Computed values

band alignment in G0W0 (on r2SCAN's bands) run on α-GeSe [No. 62], (100) facet finished: E_vac − E_VBM at the G0W0 level = 5.50 eV, EA (G0W0, most stable surface) = 3.94 eV [experimental value: ionisation energy 5.12 eV (orthorhombic layered, (100) face, UPS); GeSe (Pnma): electron affinity 4.27 eV (ionisation energy less the band gap)]
band alignment in G0W0 (on r2SCAN's bands) run on ClInO3Sr2 [No. 129], (001) facet finished: E_vac − E_VBM at the G0W0 level = 7.05 eV, EA (G0W0, most stable surface) = 2.68 eV
band alignment in G0W0 (on r2SCAN's bands) run on Cl7GeTl [No. 147], (0001) facet finished: E_vac − E_VBM at the G0W0 level = 9.75 eV, electron affinity from one-shot GW = 5.07 eV
G0W0@r2SCAN, with the vacuum from r2SCAN run on NaO2Sc [No. 194], (0001) facet finished: E_vac − E_VBM at the G0W0 level = 3.35 eV, electron affinity from one-shot GW = -3.43 eV
band alignment in G0W0 (on r2SCAN's bands) run on anatase O2Ti, (101) facet finished: E_vac − E_VBM at the G0W0 level = 8.28 eV, EA (G0W0, most stable surface) = 4.55 eV [experimental value: ionisation energy 8.07 eV ((101) face, photoelectron spectroscopy); O2Ti (anatase, I41/amd): electron affinity 3.9 eV]
band alignment in G0W0 (on r2SCAN's bands) run on F2Zn [No. 164], (0001) facet finished: E_vac − E_VBM at the G0W0 level = 11.92 eV, EA (G0W0, most stable surface) = 3.49 eV
band alignment in G0W0 (on r2SCAN's bands) run on O8PbSi2Zr [No. 12], (10-1) facet finished: E_vac − E_VBM at the G0W0 level = 9.47 eV, EA (G0W0, most stable surface) = 5.93 eV
band alignment in G0W0 (on r2SCAN's bands) run on AlGaS2Se [No. 164], (0001) facet finished: E_vac − E_VBM at the G0W0 level = 8.37 eV, EA (G0W0, most stable surface) = 5.28 eV
band alignment in G0W0 (on r2SCAN's bands) run on Li2PtCl6 [P-31m], (0001) surface finished: E_vac − E_VBM at the G0W0 level = 9.32 eV, electron affinity from one-shot GW = 4.67 eV
band alignment in G0W0 (on r2SCAN's bands) run on wurtzite AlSb [No. 186], (10-10) facet finished: E_vac − E_VBM at the G0W0 level = 5.62 eV, EA (G0W0, most stable surface) = 3.72 eV [experimental value: AlSb (F-43m): ionisation energy 5.2 eV; AlSb (zincblende, F-43m): electron affinity 3.65 eV]
band alignment in G0W0 (on r2SCAN's bands) run on ArAs4NeO6 [No. 8], (010) facet finished: E_vac − E_VBM at the G0W0 level = 7.64 eV, electron affinity from one-shot GW = 1.05 eV
band alignment in G0W0 (on r2SCAN's bands) run on O6Sb2U [No. 12], (001) facet finished: E_vac − E_VBM at the G0W0 level = 6.59 eV, EA (G0W0, most stable surface) = 2.74 eV
G0W0@r2SCAN, with the vacuum from r2SCAN run on GaHgInS4 [No. 82], (100) facet finished: E_vac − E_VBM at the G0W0 level = 7.99 eV, electron affinity from one-shot GW = 5.33 eV
band alignment in G0W0 (on r2SCAN's bands) run on PbInO2Cl [I4mm], (100) surface finished: E_vac − E_VBM at the G0W0 level = 6.53 eV, EA (G0W0, most stable surface) = 4.40 eV
band alignment in G0W0 (on r2SCAN's bands) run on O16PbSi4Zr3 [No. 21], (101) facet finished: E_vac − E_VBM at the G0W0 level = 9.52 eV, EA (G0W0, most stable surface) = 4.98 eV
band alignment in G0W0 (on r2SCAN's bands) run on Ga2Mg3S6 [No. 146], (11-20) facet finished: E_vac − E_VBM at the G0W0 level = 7.58 eV, EA (G0W0, most stable surface) = 3.59 eV
band alignment in G0W0 (on r2SCAN's bands) run on BrLaO2Pb [No. 63], (010) facet finished: E_vac − E_VBM at the G0W0 level = 7.16 eV, EA (G0W0, most stable surface) = 2.79 eV
band alignment in G0W0 (on r2SCAN's bands) run on Be4TeSe3 [P3m1], (11-20) surface finished: E_vac − E_VBM at the G0W0 level = 5.99 eV, EA (G0W0, most stable surface) = 2.53 eV
band alignment in G0W0 (on r2SCAN's bands) run on F6GaTl [No. 148], (0001) facet finished: E_vac − E_VBM at the G0W0 level = 12.17 eV, electron affinity from one-shot GW = 6.01 eV
band alignment in G0W0 (on r2SCAN's bands) run on Cu3TaTe4 [No. 215], (110) facet finished: E_vac − E_VBM at the G0W0 level = 5.02 eV, electron affinity from one-shot GW = 3.29 eV
band alignment in G0W0 (on r2SCAN's bands) run on Be9Br2Se2Te6 [No. 25], (001) facet finished: E_vac − E_VBM at the G0W0 level = 6.53 eV, EA (G0W0, most stable surface) = 3.29 eV
band alignment in G0W0 (on r2SCAN's bands) run on alpha-GeS, (100) facet finished: E_vac − E_VBM at the G0W0 level = 5.56 eV, EA (G0W0, most stable surface) = 3.73 eV [experimental value: GeS (Pnma): electron affinity 4.11 eV (photoemission ionisation energy minus band gap); GeS (orthorhombic (GeS-type, Pnma)): ionisation energy 5.7 eV (photoemission)]
band alignment in G0W0 (on r2SCAN's bands) run on Ag2Br2HgO [No. 36], (100) facet finished: E_vac − E_VBM at the G0W0 level = 7.28 eV, EA (G0W0, most stable surface) = 5.39 eV
band alignment in G0W0 (on r2SCAN's bands) run on GaITe [No. 58], (010) facet finished: E_vac − E_VBM at the G0W0 level = 7.02 eV, EA (G0W0, most stable surface) = 4.20 eV
band alignment in G0W0 (on r2SCAN's bands) run on Ge2SeS [P21/m], (100) surface finished: E_vac − E_VBM at the G0W0 level = 5.52 eV, electron affinity from one-shot GW = 3.79 eV [experimental value: Ge2SeS (alloy, Pnma): ionisation energy 5.6 eV (XPS)]
band alignment in G0W0 (on r2SCAN's bands) run on ClNZr [No. 129], (001) facet finished: E_vac − E_VBM at the G0W0 level = 8.43 eV, electron affinity from one-shot GW = 5.35 eV
band alignment in G0W0 (on r2SCAN's bands) run on Cl3LiMg [No. 12], (001) facet finished: E_vac − E_VBM at the G0W0 level = 10.00 eV, EA (G0W0, most stable surface) = 1.44 eV
band alignment in G0W0 (on r2SCAN's bands) run on BiN2O8Tl [No. 17], (010) facet finished: E_vac − E_VBM at the G0W0 level = 9.43 eV, EA (G0W0, most stable surface) = 6.48 eV
band alignment in G0W0 (on r2SCAN's bands) run on Al2Cu2S3Se [No. 6], (100) facet finished: E_vac − E_VBM at the G0W0 level = 5.52 eV, electron affinity from one-shot GW = 3.22 eV
band alignment in G0W0 (on r2SCAN's bands) run on NbO6Re [No. 5], (100) facet finished: E_vac − E_VBM at the G0W0 level = 9.09 eV, EA (G0W0, most stable surface) = 6.23 eV
band alignment in G0W0 (on r2SCAN's bands) run on YSb2O4Cl [P4/mmm], (001) surface finished: E_vac − E_VBM at the G0W0 level = 7.47 eV, EA (G0W0, most stable surface) = 5.31 eV
band alignment in G0W0 (on r2SCAN's bands) run on In2O6Te [No. 150], (11-20) facet finished: E_vac − E_VBM at the G0W0 level = 8.52 eV, EA (G0W0, most stable surface) = 4.83 eV